According to LDA, Cu2Ag3V (P4/mmm, no. 123) (remark: not the ground state; doubtful) has a formation energy of 0.20 eV atom⁻¹. According to PBEsol+DMFT, Cu2Sr3BaO4Se2 (I4mm, no. 107) has a maximum long-time d-shell magnetic moment in the paramagnetic phase of 0.020 Bohr magnetons, a largest instantaneous d-shell magnetic moment of 0.354 Bohr magnetons and a quasiparticle mass enhancement of 1.002. According to PBEsol, PdPt2Y (P4/mmm, no. 123) has a V/N of 16.7 Å3/atom. According to SOGGA, Ru2PbO6 (P-31m, no. 162) has a V/N of 13.1 Å3/atom. According to LDA, GaSc2Au (Fm-3m) (remark: doubtful) has an average electron speed at the Fermi level of 2.981 10⁵ m/s. At the r²SCAN level, Hg4SSeTe2 (R3m, no. 160) shows a formation energy of -0.19 eV atom⁻¹. At the MACE-MPA-0 (machine-learned potential) level, LiSr2Si (Amm2, no. 38) (remark: doubtful: it relaxed to a cell whose proportions differ from the given one's by over 8%) shows a formation energy of -0.21 eV atom⁻¹. According to HSE06, Co2Zn2Ge (P-3m1) (-2.4% uniaxial strain along [11-20], other dimensions held) has a computed VBM–CBM gap of 0.00 eV. At the PBEsol level, Pt8MoCr (P4/m, no. 83) shows a V/N of 14.7 Å3/atom. According to r²SCANh, β-cristobalite SiO2 (I-42d, no. 122) (-0.8% (001) biaxial strain) has a computed min. direct gap of 7.490 eV, a strain energy per atom of 0.577 meV/atom and a ⟨σ∥⟩ (tension positive) of -0.344 GPa. In the lab, unstrained SiO2 (P42/mnm) shows an optical gap of 8.75 eV (single crystal, 290 K, optical absorption threshold). According to PET-OMat-S (machine-learned potential), In3ZrHf2 (Cmmm, no. 65) (remark: without LO-TO splitting) has a highest Γ-point phonon frequency of 185 cm^-1. According to PBEsol, Mg2Ba2As2O (I4/mmm, no. 139) (remark: without LO-TO splitting) has a highest Γ-point phonon frequency of 381 cm^-1. According to r²SCAN, Al2RuZr (F-43m, no. 216) has a directionally averaged hole effective mass (harmonic mean) of 0.451 m_0. At the optPBE-vdW level, CuAg (R-3m, no. 166) (remark: without LO-TO splitting) shows a highest Γ-point phonon frequency of 194 cm^-1. At the DD-RSH-CAM level, alpha′-Ga2S3 (Cc, no. 9) shows a computed min. direct gap of 3.537 eV. As measured, Ga2S3 (Cc) has a band gap of 3.2 eV. According to r²SCAN, ZrHfO4 (Pmmn, no. 59) (under +2.25% shear between [010] and [100]) (remark: without LO-TO splitting) has a highest Γ-point phonon frequency of 669 cm^-1. According to LDA, LuInRb2S4 (P2/m, no. 10) (remark: doubtful) has an electron effective mass of 0.22 m_0. According to r²SCAN+rVV10, NbW2Ta2 (I4mm, no. 107) has a mean density of states in a window of roughly ±0.2 eV centred on EF of 0.849 states/eV per atom. According to PBEsol, TiZr2Zn3N6 (P31m, no. 157) has a bulk modulus K of 191 GPa. At the SevenNet-0 (machine-learned potential) level, AgLi2Pd3Sc6 (Immm, no. 71) shows an aggregate shear-wave velocity VS of 1.288 km s⁻¹ and a θD from the mean sound velocity of 163.7 K. At the PBEsol level, Al4CuSi (R-3m, no. 166) shows a mean density of states in a window of roughly ±0.2 eV centred on EF of 0.307 states/eV per atom. At the r²SCAN+D4 level, In5PAsSb3 (Imm2, no. 44) (remark: doubtful: the gap is so narrow that the bands may be crossed or inverted) shows a computed min. direct gap of 0.021 eV. At the r²SCAN level, Al2In5As5P2 (R3m, no. 160) shows a computed min. direct gap of 0.756 eV. According to GW (G₀W₀@HSE06), Au2BaSiTe3Se (P1, no. 1) (under uniaxial strain of -0.8% in the [100] direction) has a computed min. direct gap of 1.596 eV. At the vdW-DF3-opt2 level, La3As2P (P-3m1, no. 164) shows a V/N of 28.5 Å3/atom. At the LDA level, HgSrSi (P63/mmc, no. 194) (under uniaxial strain of +2.4% in the [0001] direction) shows a computed VBM–CBM gap of 0.00 eV. At the HSE06 level, Bi4Rh4TiHf3 (P-43m, no. 215) shows a wavenumber of the lowest-lying optical phonon at the Brillouin zone centre (negative if imaginary) of 73.27 cm^-1. At the PET-OMAD-S (machine-learned potential) level, In2Ga3As2Sb3 (R3m) (-0.5% biaxial strain in the (10-10) plane) shows a strain energy per atom of 0.442 meV/atom and a ⟨σ∥⟩ (tension positive) of -0.485 GPa. According to SevenNet-l3i5 (machine-learned potential), InCaSr2N3 (P4/mmm, no. 123) (remark: without LO-TO splitting) has a highest Γ-point phonon frequency of 599 cm^-1. At the HSE06 level, Mg2NH (R-3m, no. 166) shows a V/N of 11.0 Å3/atom. According to PET-OMat-S (machine-learned potential), CuIrMoV (Pmmm, no. 47) (remark: without LO-TO splitting) has a highest Γ-point phonon frequency of 243 cm^-1. At the PBEsol level, Au2Ti3Ta (Amm2, no. 38) shows a V/N of 16.6 Å3/atom.